{"compound": "K3Ba6Bi2SbO3", "space_group": "C2/m", "method": "MACE-MPA-0 (machine-learned potential)", "volume per atom [A^3/atom]": 32.1}
{"compound": "GaYCO", "space_group": "P63mc, hexagonal", "method": "AM05", "ΔEf [eV/atom]": -1.33}
{"compound": "InPd6Gd2", "space_group": "P-3m1, trigonal", "system": "+1.5% [0001] uniaxial strain", "method": "r2SCAN", "volume per atom [A^3/atom]": 19.1}
{"compound": "NbOF2", "space_group": "P4/mmm, tetragonal", "method": "AM05", "volume per atom [A^3/atom]": 15.9}
{"compound": "Ni7Pt2Co2", "space_group": "C2/m, monoclinic", "method": "PET-OMat-S (machine-learned potential)", "ΔEf [eV/atom]": -0.04}
{"compound": "GaAlPt2NiTi", "space_group": "Pmm2, orthorhombic", "system": "Pmm2 ordering, 100% unlike pairs", "method": "optPBE-vdW", "calculated band gap [eV]": 0.00}
{"compound": "CaSrSe4", "space_group": "C2/m, monoclinic", "method": "PBEsol", "volume per atom [A^3/atom]": 27.5}
{"compound": "Pt3Fe", "space_group": "P4/mmm, tetragonal", "method": "OFR2", "volume per atom [A^3/atom]": 14.4, "experimental value": "Pt3Fe (Pm-3m): volume = 14.42 Å³/atom (diffraction)"}